ordered ReS₁.₅Te₀.₅ [No. 156]
functional: LDA
volume: 18 Å³/atom

WP2 [C2/m], +2.4% uniaxial strain along [001]
functional: r2SCAN
volume: 15 Å³/atom
expt.: unstrained WP2 (C2/m): volume = 14.60 Å³/atom (diffraction)

FeRb₂CsF₅ [No. 127]
functional: PBE+U
volume: 22 Å³/atom

Sn₂PbBaO₆ [No. 38], (001) biaxial strain, ε = +1%
functional: r2SCAN
volume: 14 Å³/atom

SnGe2SiO8 [Imm2], +1.5% biaxial strain in the (100) plane
functional: PBEsol
volume: 10 Å³/atom

VLi₅Si₂O₈ [No. 5]
functional: PBE+U
volume: 11 Å³/atom

InGaAlSb3 [P3m1]
functional: PET-OMat-S (machine-learned potential)
volume: 32 Å³/atom

AgAl3 [Cmmm], +0.8% uniaxial strain along [010]
functional: PBE
volume: 17 Å³/atom

barium iron niobate [No. 25]
functional: PET-OMat-S (machine-learned potential)
volume: 14 Å³/atom

VZnNiO₄ [No. 63]
functional: PBE+U
volume: 12 Å³/atom

MoWS₂Se₂ [No. 156], (0001) biaxial strain, ε = -1.2%
functional: GFN1-xTB (tight binding)
volume: 18 Å³/atom

4H-zinc selenide [No. 186]
functional: RPBE
volume: 24 Å³/atom
expt.: ZnSe (F-43m): volume = 22.55 Å³/atom (diffraction)

SnSiO4 [Cmmm], -0.5% uniaxial strain along [100]
functional: LDA
volume: 10 Å³/atom

ruthenium diboride [No. 59]
functional: PBE
volume: 9 Å³/atom
expt.: volume = 8.97 Å³/atom (diffraction)

HfZr3S8 [I-42m]
functional: PBEsol
volume: 20 Å³/atom

Pb₄SSe₂Te [No. 160], (0001) biaxial strain, ε = +1%
functional: PET-OMat-S (machine-learned potential)
volume: 31 Å³/atom

MoW₂O₉ [No. 65], (100) biaxial strain, ε = +1.6%
functional: PBE
volume: 16 Å³/atom

CdSiSb₂ [No. 160]
functional: LDA
volume: 30 Å³/atom

tetragonal tungsten trioxide [No. 129]
functional: LDA
volume: 13 Å³/atom
expt.: volume = 13.83 Å³/atom (diffraction)

CdCa₃Rb₄Cl₁₂ [No. 229], [001] axis strained uniaxially by +1.5%
functional: PET-MAD-S 1.6 (machine-learned potential)
volume: 31 Å³/atom

ordered Si₀.₅Ge₀.₅O₂ [No. 31]
functional: MACE-MPA-0+D3(BJ) (machine-learned potential)
volume: 9 Å³/atom

ZrSi₅N₈ [No. 82], (001) biaxial strain, ε = +1.5%
functional: PET-OMAD-S (machine-learned potential)
volume: 11 Å³/atom

ordered Sc₀.₅In₀.₅N [No. 33]
functional: PBE
volume: 15 Å³/atom

Bi₂PbS₂Te₂ [No. 160]
functional: rev-vdW-DF2
volume: 30 Å³/atom

W3Mo2 [Fmmm]
functional: SevenNet-l3i5 (machine-learned potential)
volume: 16 Å³/atom

TaLa₂SbO₈ [No. 8], (010) biaxial strain, ε = +2%
functional: PET-OMAD-S+D3(BJ) (machine-learned potential)
volume: 14 Å³/atom

Ga₃P₂As [No. 156]
functional: r2SCAN+D3(BJ)
volume: 21 Å³/atom

K2Ag2SeTe [P4mm], +2% biaxial strain in the (001) plane
functional: PET-OMat-S (machine-learned potential)
volume: 30 Å³/atom

In3PAs2 [I-4m2], -1.5% biaxial strain in the (001) plane
functional: SevenNet-l3i5 (machine-learned potential)
volume: 28 Å³/atom

Li4Cu2Mn2O7 [C2/m]
functional: PBE+U
volume: 9 Å³/atom

SnHfS₂Se₂ [No. 156]
functional: PET-OMat-S+D3(BJ) (machine-learned potential)
volume: 24 Å³/atom

YInSc₂N₄ [No. 123]
functional: PBEsol
volume: 12 Å³/atom